Simulation summary

1. L12 TaCo$_{3}$ (Pm$\bar{3}$m): r²SCAN lattice constant a 3.602 Å, density 12.71 g/cm³, mean distance to the nearest neighbour 2.547 Å, shortest distance from Ta to its first shell of neighbours 2.547 Å, longest distance from Ta to its first shell of neighbours 2.547 Å [expt.: a = 3.647 Å (α, Cu3Au type, metastable phase, X-ray diffraction), density = 12.25 g/cm³ (α, Cu3Au type, X-ray density, metastable phase, X-ray diffraction)]
2. Co$_{2}$Pt$_{2}$Cu$_{3}$ (C2/m), +1.5% equibiaxial strain in (001), other strain components zero: HSE03 density of states within about 0.2 eV of the Fermi level 0.330 states/eV per atom, spin polarisation near the Fermi level -27.53 %, largest spin moment on one atom 2.356 μB
3. ScPtCuGa (F$\bar{4}$3m): PET-OMat-S (machine-learned potential) volume 15.8 Å³ per atom
4. MnCdS$_{2}$ (P$\bar{4}$m2): rev-vdW-DF2 (remark: not the ground state) net magnetic moment 1.25 μB per atom
5. VTe (Cmcm), under biaxial strain of -1% in the (001) plane: HSE06 calculated band gap 0.51 eV
6. C$_{4}$H$_{5}$BrN$_{2}$O (P$\bar{1}$), under biaxial strain of -1% in the (001) plane: r²SCAN+D3(BJ) volume 10.8 Å³ per atom [expt.: unstrained C4H5BrN2O (P-1): volume = 11.53 Å³/atom (293 K, diffraction)]
7. Ga$_{5}$NP$_{4}$ (Imm2): GFN1-xTB (tight binding) lowest optical phonon at the zone centre (negative if imaginary) 72.74 cm⁻¹
8. NaIrS$_{2}$ (P$\bar{3}$m1): GW (G₀W₀@HSE06) calculated smallest direct gap 2.560 eV
9. CFN (Pmmn): LDA (remark: doubtful: it relaxed to a cell whose proportions differ from the given one's by over 8%) volume 14.9 Å³ per atom
10. Ba2ZnWO6 (Fm-3m): r²SCAN calculated band gap 3.40 eV
11. chalcopyrite MgSiN$_{2}$: PBEsol (remark: without LO-TO splitting) highest zone-center phonon frequency 866 cm⁻¹ [expt.: MgSiN2 (wurtzite-derived orthorhombic, Pna21): highest zone-centre phonon = 1026 cm⁻¹ (powder, Raman)]
12. MgHg$_{3}$S$_{4}$ (R3m): PET-OMAD-S (machine-learned potential) volume 24.6 Å³ per atom
13. V$_{4}$WC$_{4}$N (R$\bar{3}$m): PBEsol bulk modulus 337 GPa
14. Pt$_{8}$Al (I4/mmm), [001] axis strained uniaxially by -3%: vdW-DF-C09 density of states within about 0.2 eV of the Fermi level 0.919 states/eV per atom, energy relative to the unstrained cell 5.324 meV/atom, uniaxial stress, positive in tension -3.445 GPa
15. ZrPt$_{5}$Ag$_{2}$ (I4/mmm): EAM (force field) (remark: without LO-TO splitting) highest zone-center phonon frequency 203 cm⁻¹
16. Mg$_{3}$Ga$_{2}$P$_{4}$ (C2/c), under 6 GPa: r²SCAN hole mass (harmonic mean over directions) 0.451 m_e
17. AgSbS$_{2}$ (Pnma): r²SCAN calculated smallest direct gap 1.485 eV [expt.: AgSbS2 (miargyrite, monoclinic, Cc): band gap = 1.72 eV (powder, diffuse reflectance spectroscopy)]
18. RhPt$_{2}$AlGa (Cmmm), under biaxial strain of -1.2% in the (100) plane: r²SCAN volume 14.5 Å³ per atom
19. NiVSb2 (P63/mmc): r²SCAN formation energy -0.08 eV per atom
20. Ni$_{8}$AuInSn$_{2}$ (P3m1), under 8 GPa: PBEsol volume 12.7 Å³ per atom
21. BaSrScFeO6 (F-43m): PBEsol (remark: not the ground state) shear modulus (Hill average) 94.58 GPa, Young's modulus (Hill average) 237.8 GPa, elastic constant C11 293.1 GPa, elastic constant C12 98.40 GPa, elastic constant C44 92.78 GPa, largest spin moment on one atom 2.185 μB
22. Be$_{4}$CdSe$_{5}$ (P3m1): SevenNet-0 (machine-learned potential) formation energy -0.70 eV per atom
23. FeIn$_{2}$SnO$_{6}$ (R$\bar{3}$), ISPIN = 1: PBEsol lattice constant a 5.491 Å, lattice constant c 13.08 Å, density 7.297 g/cm³, mean distance to the nearest neighbour 1.998 Å
24. Te$_{2}$PtS$_{6}$ (C2/m): optPBE-vdW volume 24.6 Å³ per atom